L12 Pd3Pt / PBE / V/N: 15 Å³/atom
GeBi2Te4 (R-3m, no. 166) / rev-vdW-DF2 / unit-cell edge length a: 4.359 Å / unit cell dimension c: 41.44 Å / ρ: 7.314 g/cm^3 / average nearest-neighbor distance: 3.047 Å / mean interlayer spacing ⟨d⟩: 13.81 Å [observed: a = 4.323 Å (trigonal), density = 7.54 g/cm³ (hexagonal)]
Zr2Ti3Nb (P-6m2, no. 187) / PET-OMAD-S (machine-learned potential) / V/N: 18 Å³/atom
WMoN(110) slab (P2/m, no. 10), 9.9 Å thick / r2SCAN / density of electronic states g(E) within roughly 0.2 eV on either side of the Fermi level: 0.527 states/eV per atom
C15 CaPd2 (Fd-3m), Ni substituting for Pd, 1 in 16 / PBEsol (remark: doubtful: it includes the strain energy of another functional's geometry) / ΔE_sub: 0.9 eV
B2 TiZn(110) slab, 4.4 Å thick / PBE / E_vac − E_F: 4.3 eV
Zr2Fe (I4/mcm), neutral Fe vacancy, 24-atom cell / PBEsol / density of electronic states g(E) within roughly 0.4 eV on either side of the Fermi level: 1.176 states/eV per atom
PtSn4-type IrSn4 / PBE / V/N: 24 Å³/atom [observed: IrSn4 (I41/acd): volume = 22.66 Å³/atom (diffraction)]
ScZr2C3 (I4/mmm), neutral C vacancy (next to 4 Sc and 2 Zr), 30-atom cell / LDA / density of electronic states g(E) within roughly 0.4 eV on either side of the Fermi level: 0.295 states/eV per atom
Zn2SiO4 (Pbam), (010) surface, 4.7 Å film / r2SCAN / ionisation energy: 5.2 eV
NbSSe (P-6m2), Bi substituting for Nb (next to 6 S), 1 in 8 / PBE+D3(BJ) / unit-cell edge length a: 3.436 Å / unit cell dimension c: 12.17 Å / mean dopant–neighbour distance over the 6 closest atoms: 2.708 Å / relative variation of the volume per atom: 4.324 %
HfZrCl8 (P2, no. 3) / optB88-vdW / V/N: 26 Å³/atom